Ni5CuAl4 (#123)
functional: PET-OMat-S (machine-learned potential)
volume: 11.8 Å³ per atom

Ta6Sn2As (#189)
functional: r2SCAN
volume: 18.3 Å³ per atom

Hf3Zr3Ge2Si (#189)
functional: PET-OMat-S (machine-learned potential)
volume: 19.8 Å³ per atom

MgScNO (#57), under an applied pressure of 1.5 GPa
functional: r2SCAN
volume: 12.2 Å³ per atom

hcp Ni (P63/mmc)
functional: PBEsol
volume: 10.4 Å³ per atom
lab value: Ni (Fm-3m): volume = 10.94 Å³/atom (293 K, diffraction)

In4BPAs4 (Imm2)
functional: r2SCAN
volume: 24.5 Å³ per atom

BaSr2MgSb2O (I4mm)
functional: HSE06
volume: 30.2 Å³ per atom

8H-SiC (P63mc), -2.4% biaxial strain in the (11-20) plane
functional: LDA
volume: 9.9 Å³ per atom
lab value: unstrained SiC (8-layer polytype, P63mc): volume = 10.34 Å³/atom (diffraction)

Zr4PtCu (I422), -1% biaxial strain in the (100) plane
functional: PBEsol
volume: 18.9 Å³ per atom

YWN3 (#11)
functional: PBEsol
volume: 15.4 Å³ per atom

La2FeScSe6 (#225)
functional: PBEsol
volume: 22.8 Å³ per atom

Si5C3 (#115)
functional: r2SCAN
volume: 13.3 Å³ per atom